DFT results

At the GGA-PBE level, a hafnium-on-zirconium substitution in CoZrP$_2$ (P4/nmm) (25% Hf substitution) shows a lattice constant a of 3.597 Å, a lattice constant c of 8.873 Å, a mean distance from the doped site to its 12 nearest neighbours of 2.811 Å and a change in volume per atom of -0.405 %. At the GGA-PBE level, Al1 Au1 O12 Sb4 (P2/m) shows a lattice constant a of 4.571 Å, a lattice constant b of 9.342 Å and a lattice constant c of 5.247 Å. At the GGA-PBEsol level, SnZn$_4$O$_5$ (I$\bar{4}$) shows a lattice constant a of 7.410 Å, a lattice constant c of 4.739 Å, a density of 5.874 g/cm³, a mean distance to the nearest neighbour of 2.014 Å and a mean distance from Sn to its 4 nearest neighbours of 2.261 Å. At the GGA-PBEsol level, rutile VO2 (P42/mnm) (remark: doubtful) shows a lattice constant a of 4.586 Å, a lattice constant c of 2.752 Å, a density of 4.759 g/cm³, a mean distance to the nearest neighbour of 1.903 Å and a shortest distance between two atoms of 1.903 Å. As measured, it has a = 4.517, c = 2.872 Å (diffraction) and a density of 4.65 g/cm³ (C4 (rutile type)). According to GGA-PBE, a carbon-on-nitrogen substitution (site 2 of 4) in GeSi$_2$N$_4$ (P2$_1$/m) (12.5% C substitution) has a lattice constant a of 7.909 Å, a lattice constant b of 3.033 Å, a lattice constant c of 7.908 Å, a mean distance from the doped site to its 3 nearest neighbours of 1.822 Å and a change in volume per atom of 2.638 %. According to PBE+D3(BJ), a cadmium-on-gallium substitution in InGaSe$_2$ (P$\bar{3}$m1) (biaxial ε$_∥$ = -1.2% on (0001), doping level 1/8) has a lattice constant a of 3.847 Å, a lattice constant c of 16.41 Å, a mean distance from the doped site to its 4 nearest neighbours of 2.652 Å and a change in volume per atom of -1.345 %. At the GGA-PBE level, MgAl (R-3m) shows a lattice constant a of 3.060 Å, a lattice constant c of 14.47 Å, a density of 2.177 g/cm³, a mean distance to the nearest neighbour of 2.990 Å and a shortest distance between two atoms of 2.990 Å. At the GGA-PBE level, ScTe$_2$Sb$_3$Se (R3m) shows a lattice constant a of 4.248 Å, a lattice constant c of 39.55 Å, a density of 6.000 g/cm³, a mean distance to the nearest neighbour of 2.948 Å and a shortest distance between two atoms of 2.860 Å. According to PBE+D3(BJ), Al4Se3S (R3m) has a lattice constant a of 3.688 Å and a lattice constant c of 48.38 Å. According to r²SCAN, a niobium-on-tin substitution in ilmenite-type manganese metastannate (1 out of 8) has a lattice constant a of 5.373 Å, a lattice constant c of 14.41 Å, a mean distance from the doped site to its 6 nearest neighbours of 2.062 Å and a change in volume per atom of -0.062 %. At the GGA-PBEsol level, WRuO$_4$ (Cmmm) shows a lattice constant a of 6.766 Å, a lattice constant b of 6.841 Å, a lattice constant c of 2.783 Å, a density of 8.997 g/cm³, a mean distance to the nearest neighbour of 1.959 Å and a shortest distance between two atoms of 1.927 Å. According to GGA-PBEsol, L10 NiFe has a lattice constant a of 2.467 Å and a lattice constant c of 3.535 Å. Measurements on it find a = 2.533, c = 3.582 Å (tetrataenite, tetraauricupride type, primitive tetragonal cell, Z=1). According to r²SCAN, AgCuAl$_3$ (P3m1) has a lattice constant a of 4.219 Å and a lattice constant c of 5.207 Å. According to PBE+D3(BJ), a phosphorus-on-selenium substitution (site 2 of 5) in Hf$_3$ZrSe$_5$Te$_3$ (Pm) (1 out of 10) has a lattice constant a of 6.534 Å, a lattice constant b of 3.775 Å, a lattice constant c of 12.52 Å, a mean distance from the doped site to its 3 nearest neighbours of 2.549 Å and a change in volume per atom of -1.220 %. According to r²SCAN+rVV10, 2H graphite (carbon) has a lattice constant a of 2.457 Å and a lattice constant c of 6.673 Å. In experiments on it, a = 2.456, c = 6.706 Å (graphite). At the GGA-PBEsol level, InAl$_4$Sb$_5$ (Cm) (remark: doubtful: the k-mesh, or the interpolation on it, may be too coarse) shows a lattice constant a of 7.626 Å, a lattice constant b of 4.425 Å and a lattice constant c of 18.15 Å.